Within r²SCAN+SOC, neutral Au on the Sn site (site 3 of 3) in AuCu6Sn5 intermetallic (space group No. 187) (36-atom supercell) is found to have a density of states within about 0.4 eV of the Fermi level of 0.356 states/eV per atom. CaMg14Hf intermetallic (space group No. 187) was studied in optPBE-vdW, where its density of states within about 0.4 eV of the Fermi level equals 0.568 states/eV per atom. A neutral missing Bi atom in Ca5Si2Bi (space group No. 69) (32-atom supercell) was studied in LDA, where its density of states within about 0.4 eV of the Fermi level equals 0.417 states/eV per atom. Within HISS, PtAu3In2 (space group C2/m) is found to have a density of states within about 0.4 eV of the Fermi level of 0.254 states/eV per atom. A neutral missing C atom (site 4 of 5) in WNbSi3C5 (space group No. 156) (40-atom supercell) was studied in GGA-PBEsol, where its density of states within about 0.4 eV of the Fermi level equals 0.256 states/eV per atom. A neutral Hf-on-Sc antisite in ScHfZr6 (space group Amm2) (32-atom cell) was studied in HSE06, where its density of states within about 0.4 eV of the Fermi level equals 0.593 states/eV per atom. A neutral missing Fe atom (next to 2 Co, 6 Fe and 4 Ni) in Fe4Co3Ni3 intermetallic (space group No. 6) (40-atom supercell) was studied in GGA-PBEsol (remark: doubtful), where its density of states within about 0.4 eV of the Fermi level equals 1.174 states/eV per atom, its spin polarisation near the Fermi level equals -9.59 %, its net spin moment of the cell equals 39.34 μB and its largest spin moment on one atom equals 2.275 μB. A neutral native Zr interstitial in zirconium platinum silicide ZrPt2Si2 (space group No. 129) (40-atom supercell) was studied in r²SCAN-L, where its density of states within about 0.4 eV of the Fermi level equals 0.427 states/eV per atom. Within r²SCAN+SOC, Zr substituting for Y (site 1 of 3) in Y5Ag (space group P4/mmm) (1 in 20) is found to have a density of states within about 0.4 eV of the Fermi level of 1.375 states/eV per atom. Within PBEsol+SOC, AlB2-type chromium diboride is found to have a density of states within about 0.4 eV of the Fermi level of 0.721 states/eV per atom, a largest spin moment on one atom of 1.167 μB and a largest orbital moment on one atom, in size of 0.018 μB. When it is measured, the ordered moment is 0.5 μB (hexagonal C32 (AlB2-type), single crystal, for Cr, neutron scattering). Within r²SCAN+SOC, a neutral Ir-on-Sn antisite (4-fold site) in CaIr2Sn2 (space group P4/nmm) (30-atom cell) is found to have a density of states within about 0.4 eV of the Fermi level of 0.493 states/eV per atom. Within HSE06, a Zr-on-Ti substitution in L12 Rh3Ti (dopant: Zr, 25%) is found to have a density of states within about 0.4 eV of the Fermi level of 0.579 states/eV per atom. Within TPSS, a neutral W-on-Ti antisite in TiNbWAl (space group F-43m) (32-atom cell) is found to have a density of states within about 0.4 eV of the Fermi level of 0.794 states/eV per atom. Within r²SCAN+SOC, BaSr3Zn2 (space group P4mm) is found to have a density of states within about 0.4 eV of the Fermi level of 0.870 states/eV per atom. A neutral missing Ge atom in calcium rhodium germanide CaRh2Ge2 (space group No. 139) (25-atom supercell) was studied in HSE06, where its density of states within about 0.4 eV of the Fermi level equals 0.330 states/eV per atom. A S-on-O substitution (site 1 of 3) in WPO5 (space group No. 15) (site fraction 1/20) was studied in HSE12 (remark: doubtful: the average over energy may be far from the value at the Fermi level itself, and can even change the other way), where its density of states within about 0.4 eV of the Fermi level equals 0.113 states/eV per atom.